Task: estimate the LDA+SOC result for In4Rh3La [Im-3m] (remark: doubtful: it includes the strain energy of another functional's geometry).
Answer: formation energy from the elements 0.08 eV/atom

Task: estimate the hybrid DFT (HSE06) result for SnRbCl2I [P21/m].
Answer: formation energy from the elements -1.35 eV/atom

Task: estimate the DFT (r2SCAN) result for Zr2PbSrSe6 [Pmn21].
Answer: formation energy from the elements -1.53 eV/atom

Q: What does optB88-vdW give for SnPtSe [Pca21] (remark: doubtful: it includes the strain energy of another functional's geometry)?
A: The formation energy from the elements is -0.46 eV/atom.

Task: estimate the DFT (r2SCAN) result for Cu2SiSe3 [Cmc21].
Answer: formation energy from the elements -0.35 eV/atom

Q: What does DFT-PBEsol give for CrFe2Rh [I4/mmm] (remark: doubtful)?
A: The formation energy from the elements is 0.01 eV/atom.

Task: estimate the DFT-PBEsol result for GeTiO4 [Pmmm].
Answer: formation energy from the elements -2.42 eV/atom

Task: estimate the DFT-PBEsol result for RaI4 [P-1].
Answer: formation energy from the elements -1.30 eV/atom

Q: What does DFT (r2SCAN) give for Cu4BaAs2 [R-3m]?
A: The formation energy from the elements is -0.40 eV/atom.

Q: What does DFT (r2SCAN) give for scheelite-type lutetium orthovanadate [I41/a] (remark: doubtful: it includes the strain energy of another functional's geometry)?
A: The formation energy from the elements is -3.26 eV/atom.

Q: What does PET-OMat-S (machine-learned potential) give for Ni5Mn2Fe5 [C2/m]?
A: The formation energy from the elements is 0.00 eV/atom.

Task: estimate the hybrid DFT (HSE06) result for Sn2Ca4S3O5 [Pm].
Answer: formation energy from the elements -2.04 eV/atom

Q: What does DFT (r2SCAN) give for Ba2Ga2Al2Se5S3 [P1]?
A: The formation energy from the elements is -1.46 eV/atom.

Task: estimate the hybrid DFT (HSE06) result for Hf3ZnO [Cmcm].
Answer: formation energy from the elements -1.14 eV/atom

Task: estimate the PET-OMat-S (machine-learned potential) result for Ag4Cu5 [C2/m].
Answer: formation energy from the elements 0.06 eV/atom

Task: estimate the hybrid DFT (HSE06) result for AlAu4 [Cmmm] (remark: doubtful: it includes the strain energy of another functional's geometry).
Answer: formation energy from the elements -0.18 eV/atom

Q: What does PET-OMAD-S (machine-learned potential) give for Ir2Zr2La [I4/mmm]?
A: The formation energy from the elements is -0.71 eV/atom.

Q: What does hybrid DFT (HSE06) give for Pd3Cs2S4 [Fmmm] (remark: doubtful: it includes the strain energy of another functional's geometry)?
A: The formation energy from the elements is -0.94 eV/atom.

Q: What does PET-MAD-S 1.6+D3(BJ) (machine-learned potential) give for ordered Ba0.5Sr2.5Au2Zn2As4 [C2/m]?
A: The formation energy from the elements is -0.93 eV/atom.

Q: What does DFT (LDA) give for TiW2 [I4/mmm] (remark: doubtful: it includes the strain energy of another functional's geometry)?
A: The formation energy from the elements is -0.06 eV/atom.

Task: estimate the rev-vdW-DF2 result for a 2D form of W3NbS7Se [Cm] (1L nanosheet).
Answer: formation energy from the elements -0.90 eV/atom

Task: estimate the MACE-MPA-0 (machine-learned potential) result for NiNbTa [Fddd].
Answer: formation energy from the elements -0.19 eV/atom

Q: What does r²SCAN+D3(BJ)-ATM give for ordered TaMo0.5W0.5SiC3 [Cm]?
A: The formation energy from the elements is 0.13 eV/atom.

Q: What does DFT (r2SCAN) give for TiTa2W8 [C2/m]?
A: The formation energy from the elements is -0.07 eV/atom.

Q: What does PET-MAD-S 1.6+D3(BJ) (machine-learned potential) give for GaIn6As2PSb4 [Cm]?
A: The formation energy from the elements is -0.24 eV/atom.

Task: estimate the rVV10 result for a 2D form of ordered Hf0.5Ti0.5Se1.25Te0.75 [Pm] (1L nanosheet).
Answer: formation energy from the elements -0.88 eV/atom

Q: What does MS0 give for ordered GaTe0.5Se0.5 [C2/m] (remark: doubtful: it includes the strain energy of another functional's geometry)?
A: The formation energy from the elements is -0.44 eV/atom.

Q: What does hybrid DFT (HSE06) give for ZnCaAsH [R-3m]?
A: The formation energy from the elements is -0.76 eV/atom.

Q: What does DFT (r2SCAN) give for AlCu6La2 [P-3m1]?
A: The formation energy from the elements is -0.16 eV/atom.

Q: What does DFT-PBEsol give for matlockite-type terbium oxychloride?
A: The formation energy from the elements is -3.10 eV/atom.
Experimentally, it has a formation enthalpy of -981.8 kJ/mol (powder, average of published experimental values).

Q: What does hybrid DFT (HSE06) give for Hg2CdS2Se [Cmc21]?
A: The formation energy from the elements is -0.43 eV/atom.

Task: estimate the r²SCAN+D3(BJ) result for ordered Al0.25Ga0.75Te0.25Se0.25S0.5 [Cm].
Answer: formation energy from the elements -0.70 eV/atom